compound  space group  case  method  remark  result  experimental value
ordered Mg0.8Zn0.2O (100)  C2/m  4.3 Å film  DFT (PBEsol)  -  ionization potential (IP) 4.4 eV  -
rock salt CdO (110)  -  6.6 Å film  r2SCAN+rVV10  -  density of states within about 0.2 eV of the Fermi energy 0.150 states/eV per atom  -
columbite-type SnO2 (100)  -  9.5 Å film  HSE06@PBE  -  ionization potential (IP) 9.3 eV  SnO2 (rutile, P42/mnm): ionisation energy = 8.5 eV
CrNbHfN3 (11-20)  P3m1  6.3 Å film  DFT (PBE)  doubtful  surface formation energy 2.1 J/m²  -
ordered Na0.25Li0.75H  Pm-3m  -  DFT (r2SCAN)  -  average volume per atom 10 A^3/atom  -
ZnGeCl6  -  neutral vacancy on the Zn sublattice in a sheet, 32-atom cell, from the pure elements  DFT (PBE)  -  formation energy 5.2 eV  -
ordered Co2Hf0.5Zr0.5Si2  P4/mmm  -  DFT (PBE)  -  density of states within about 0.4 eV of the Fermi energy 0.580 states/eV per atom; Hill shear modulus 108.4 GPa; Hill-averaged Young's modulus 272.8 GPa; elastic stiffness c11 306.6 GPa; elastic stiffness c12 123.3 GPa; elastic stiffness c13 126.5 GPa  -
Na2KSbS4  I-42m  -  DFT (r2SCAN)  -  hole effective mass (harmonic mean over directions) 1.131 m₀; maximum zone-centre phonon frequency ω_max of the modelled cell 374.4 cm-1  -
L10 ZnNi (110)  P4/mmm  9.6 Å film  PET-MAD-S 1.6 (machine-learned potential)  -  surface formation energy 1.8 J/m²  -
InAl2GaO6  R3  -  DFT (LDA)  doubtful  hole effective mass (harmonic mean over directions) 1.889 m₀  -
trigonal Te (0001)  P3221  21.8 Å film  HSE03  -  work function φ 4.7 eV  Te (P3121): work function = 5 eV (photoelectric)
zinc blende BiGa (110)  -  6.7 Å film  DFT (PBEsol)  -  density of states within about 0.2 eV of the Fermi energy 0.177 states/eV per atom  -
3R-GaSe  -  Br dopant on a Se site (site 2 of 2), under -1.5% of biaxial strain in the (0001) plane, 3.85% Br  PBE+D3(BJ)  -  calculated maximum bandgap in the neighbourhood of the Fermi energy 1.076 eV; calculated ε(lowest unoccupied) − ε(highest occupied) 0.000 eV  undoped GaSe (R3m): band gap = 2.0 eV
Ga3PAs2  Imm2  (100) surface, 4.0 Å film  revPBE  -  conduction band minimum below the vacuum level 3.4 eV  -
SnHgTi2 (110)  Pmmm  4.8 Å film  PET-OMat-S (machine-learned potential)  -  surface formation energy 0.9 J/m²  -
3C-SiC  F-43m  (110) surface, 7.7 Å film, hydrogen-capped  DFT (PBE)  -  conduction band minimum below the vacuum level 3.0 eV  -
CdPbSe2  R-3m  -  PET-OMAD-S (machine-learned potential)  -  average volume per atom 25 A^3/atom  -
Mo5W (100)  C2/m  3.8 Å film  rev-vdW-DF2  -  work function φ 4.4 eV  -
NiNa2F6  Fm-3m  -  DFT (r2SCAN)  -  average volume per atom 12 A^3/atom  -
Ag3Cu2In  P-6m2  -  DFT (PBEsol)  -  density of states within about 0.4 eV of the Fermi energy 0.294 states/eV per atom  -
Cd3SSeTe  Cm  -  DFT (PBE)  -  min. internuclear distance 2.575 Å  -
BN  Fmm2  sheet, 1 layer  DFT (LDA)  -  ionization potential (IP) 6.1 eV  -
ordered Al0.75Ga0.25P  P-43m  -  GFN1-xTB (tight binding)  -  mixing energy relative to AlP and GaP in the F-43m structure -35.37 meV per atom  -
alpha′-FeCo (110)  -  8.0 Å film  DFT (PBEsol)  doubtful: it includes the strain energy of another functional's geometry  surface formation energy 2.6 J/m²  -
MnSe2 (001)  Pa-3  5.8 Å film  DFT (PBEsol)  not the ground state  average nearest-neighbor distance 2.363 Å; geometric slab thickness excluding atomic radii 4.770 Å; min. internuclear distance 2.345 Å  -
Ga2InAs3 (100)  Imm2  4.1 Å film  HSE06@PBE  -  ionization potential (IP) 5.5 eV  -
GaInO3 (0001)  R-3  9.4 Å film  PBE0@PBE  -  conduction band minimum below the vacuum level 3.8 eV  -
ordered Cd0.6Hg0.4S0.8Se0.2 (11-20)  R3m  4.2 Å film  DFT (PBE)  -  surface formation energy 0.2 J/m²  -
ordered Mg0.125Cd0.125Zn0.75O  Cm  -  SevenNet-0 (machine-learned potential)  -  bulk elastic modulus 125 GPa  -
GeSn2N4 (010)  P21/m  8.3 Å film  DFT (PBEsol)  doubtful: the gap is so narrow that the bands may be crossed or inverted  calculated minimum direct energy gap 0.128 eV  -
PtIrSi2  Pmc21  -  DFT (PBE)  -  wavenumber of the lowest-lying optical phonon at the Brillouin zone centre (negative if imaginary) 57.02 cm-1  -
ordered In0.5Ga0.5Se0.5Te0.5  Cm  sheet, 2 layers  DFT (LDA)  doubtful  ionization potential (IP) 5.2 eV  -